According to DFT (r2SCAN), Sr₂SF₂ (space group #139) has a static dielectric constant of 12.4. According to DFT-PBEsol, SrCu2SiS3Se (space group P1) (+0.8% biaxial strain in the (001) plane) has a static dielectric constant of 12.7. At the DFT (r2SCAN) level, RbK₂LaBr₆ (space group #146) (under biaxial strain of -0.5% in the (0001) plane) shows a static dielectric constant of 5.2. At the DFT-PBEsol level, Ba2LaNbO6 (space group R-3) shows a static dielectric constant of 72.2. When Ba2LaNbO6 (C2/m) is measured, the static permittivity is 45 (Hakki-Coleman resonator). According to DFT-PBEsol, SrGaAlS₄ (space group #125) (in the unit cell of SrGaAlSe₄) has a static dielectric constant of 11.4. According to DFT-PBEsol, MgBe3P2N6 (space group P1) has a static dielectric constant of 9.4. According to DFT-PBEsol, Ta3N5 (space group Cmcm) has a static dielectric constant of 43.4. According to DFT-PBEsol, SrNiF6 (space group R-3) (on the lattice of CaNiF6) has a static dielectric constant of 7.2. At the r2SCAN+D3(BJ)-ATM level, Tl₂Ti₂O₇ (space group #12) shows a static dielectric constant of 17.0. According to DFT-PBEsol, ordered Ba₀.₅Ca₀.₅N₆ (space group #6) has a static dielectric constant of 8.9. At the r2SCAN+D3(BJ)-ATM level, ScCa₂BiO₆ (space group #146) shows a static dielectric constant of 16.1. At the DFT (r2SCAN) level, HgGaAlTe₃Se (space group #1) (remark: doubtful) shows a static dielectric constant of 13.1.